{"formula": "tetragonal K2Li3Ba2Al3As6", "sg": "P-4m2, #115", "xc": "hybrid DFT (HSE06)", "computed smallest direct gap [eV]": 1.27}
{"formula": "orthorhombic BaLu2Te4", "sg": "Pnma, #62", "xc": "HSEsol", "V/N [Å³/atom]": 33.4, "expt.": "volume = 33.78 Å³/atom (293 K, diffraction)"}
{"formula": "tetragonal Ba3VO5", "sg": "I4/mcm, #140", "xc": "r2SCAN+U", "remark": "the magnetic order is undecided", "largest site-resolved magnetic moment [μB]": 0.71, "net magnetization [T]": 0.00, "E(lowest non-FM order) − E(FM) [meV per magnetic atom]": 0.0}
{"formula": "ScAl3Te6", "sg": "P-31c", "xc": "r2SCAN+rVV10", "V/N [Å³/atom]": 38.6}
{"formula": "hexagonal Be3TaN3", "sg": "P-6m2, #187", "xc": "TASK", "computed smallest vertical gap minus fundamental gap at the TASK level [eV]": 0.24}
{"formula": "Au3Zn2Al", "sg": "P-3m1", "xc": "DFT (r2SCAN)", "density [g/cm^3]": 13.17, "cohesive energy of the solid [eV atom⁻¹]": 3.06, "D(E_F) [per eV per atom]": 0.216}
{"formula": "cubic CuMg12Zn3Te16", "sg": "I-43m, #217", "xc": "r2SCAN+rVV10", "net magnetic moment μ [μ_B/atom]": 0.03}
{"formula": "monoclinic FeTi4Sn3O16", "sg": "C2/m, #12", "xc": "r2SCAN+U", "E(lowest non-FM order) − E(FM) [meV per magnetic atom]": -5}
{"formula": "monoclinic YV31C31H", "sg": "C2/m, #12", "xc": "DFT (r2SCAN)", "computed band gap [eV]": 0.00}
{"formula": "monoclinic Co2Rh", "sg": "C2/m, #12", "xc": "DFT (r2SCAN)", "largest site-resolved magnetic moment [μB]": 2.15, "net magnetization [T]": 1.57, "magnitude of the spin polarization at the Fermi level [%]": 61, "E(lowest non-FM order) − E(FM) [meV per magnetic atom]": 70}
{"formula": "hexagonal CsNb16V9Cr12Si6Te2", "sg": "P-6m2, #187", "xc": "DFT (r2SCAN)", "density [g/cm^3]": 7.02, "energy above the convex hull of competing phases [meV atom⁻¹]": 134, "cohesive energy of the solid [eV atom⁻¹]": 5.02, "D(E_F) [per eV per atom]": 0.43}
{"formula": "tetragonal K2ScCuP2", "sg": "P-4m2, #115", "xc": "hybrid DFT (HSE06)", "computed smallest direct gap [eV]": 2.20}
{"formula": "triclinic CuCrO4", "sg": "P-1, #2", "xc": "r2SCAN+U+rVV10", "shear modulus [GPa]": 32, "elastic modulus (E) [GPa]": 84}
{"formula": "hexagonal Sc2Ni12P7", "sg": "P-6, #174", "xc": "DFT (r2SCAN)", "computed band gap [eV]": 0.00}
{"formula": "trigonal Bi2W4Se5S3Br3Cl3", "sg": "P3, #143", "xc": "DFT (r2SCAN)", "formation energy [eV atom⁻¹]": -0.80}
{"formula": "CaSnTe2", "sg": "I41/amd", "xc": "r2SCAN+rVV10", "V/N [Å³/atom]": 32.2}